Crystal; Symmetry; Case; Functional; Remark; Result; measured
YFe2B2; I4/mmm; -; GGA-PBE; -; "a 3.607 angstrom; lattice parameter c 9.430 angstrom; density 6.014 g/cm3; average distance from each atom to its closest neighbor 2.191 angstrom; minimum atomic pair distance r_min 1.999 angstrom"; a = 3.546, c = 9.555 Å
ReSTe(001) surface; No. 216; film thickness 10.2 Å; GGA-PBE; -; vacuum work function 4.62 eV; -
Mo2WZrSi4; No. 25; substitutional Ta impurity at the W site, 1-in-4 replacement; GGA-PBE; -; substitutional energy -0.51 eV; -
TaTe2; No. 194; -; optB88-vdW; -; N(E) within ~0.4 eV of EF 0.584 states/eV per atom; -
Al2Ga2InSb5; No. 44; -; PET-OMAD-S+D3(BJ) (machine-learned potential); -; lowest Γ-point phonon frequency excluding acoustic modes (imaginary reported as negative) 36.89 cm^-1; -
Al4CuTi; No. 65; neutral Al-site vacancy (site 3 of 5), vs. pure elements, 24 atoms/cell; r2SCAN meta-GGA; -; ΔEf 0.67 eV; -
cuprite-type Ag2O; -; -; HSE06 hybrid DFT; -; calculated band gap 1.18 eV; band gap 1.2 eV (approximate value)
Mo2SeTe3; No. 11; two-dimensional structure, 1L; DFT-LDA; -; cleavage energy 0.24 J/m2; -
Bi2Cu(101) surface; No. 140; film thickness 6.6 Å; GGA-PBEsol; -; "average distance from each atom to its closest neighbor 2.712 angstrom; height difference between the highest and lowest nuclei in the film 4.663 angstrom; minimum atomic pair distance r_min 2.601 angstrom"; -
Cr2MgO4; No. 141; neutral Cr-site vacancy, 28-atom supercell; GGA-PBE; -; "total spin magnetic moment of the cell 1.999 Bohr magnetons; largest local spin magnetic moment μ_spin 2.714 Bohr magnetons"; -
AgCa(001) surface; No. 63; film thickness 11.7 Å; DFT-LDA; -; N(E) within ~0.2 eV of EF 0.696 states/eV per atom; -
AlSrSi; No. 187; substitutional Ga impurity at the Al site, 1-in-8 replacement; DFT-LDA; doubtful: it includes the strain energy of another functional's geometry; substitutional energy -0.24 eV; -
SnGa2Ag9; No. 147; neutral Sn interstitial, 36-atom supercell; r2SCAN meta-GGA; doubtful: the cell, or its vacuum, may be too small for this result; N(E) within ~0.4 eV of EF 0.278 states/eV per atom; -
Ga4Te2SeS; No. 8; -; r2SCAN+D3(BJ); -; volume 26.8 Å^3/atom; -
IrMn2Ge(110) surface; No. 216; film thickness 4.1 Å; r2SCAN meta-GGA; -; net spin moment 2.09 μ_B/atom; -
orthorhombic PtSi(010) surface; No. 62; film thickness 7.3 Å; GGA-PBE; -; "average distance from each atom to its closest neighbor 2.390 angstrom; height difference between the highest and lowest nuclei in the film 5.395 angstrom; minimum atomic pair distance r_min 2.362 angstrom"; -
orthorhombic FeS2; -; neutral Cu in an interstitial position, 24-atom supercell; r2SCAN meta-GGA; -; maximum change in position of a host atom 0.240 angstrom; -
orthorhombic tridymite (SiO2); No. 20; -; PBE+D3; doubtful: it includes the strain energy of another functional's geometry; ΔEf -2.59 eV per atom; SiO2 (phase not stated): formation enthalpy -910.7 kJ/mol (298 K)
AlTaO4; I41md; -; DFT-LDA; -; calculated smallest direct gap 2.472 eV; -
InSc4N5(110) surface; No. 139; film thickness 6.8 Å; revPBE; doubtful: it includes the strain energy of another functional's geometry; surface energy per unit area 0.97 J/m2; -
Al4SiO8; C2/m; -; DFT-LDA; doubtful: it includes the strain energy of another functional's geometry; ΔEf -3.33 eV per atom; -
tetragonal GaAgS2(110) surface; -; film thickness 8.0 Å; GGA-PBEsol; -; electron affinity 4.31 eV; -
hcp Cu; P63/mmc; (0001) surface, 8.2 Å film; r2SCAN meta-GGA; -; vacuum work function 4.84 eV; Cu (phase not stated): work function 4.59 eV (one particular crystal face)
In4P2AsSb; No. 25; -; PET-OMat-S (machine-learned potential); -; "Voigt–Reuss–Hill shear modulus 25.66 GPa; aggregate Young's modulus Y (VRH) 65.37 GPa; Hill-averaged Poisson ratio 0.274; HV (empirical estimate) 3.874 GPa; polycrystalline P-wave velocity 4.045 km s⁻¹; isotropic aggregate VS 2.258 km s⁻¹"; -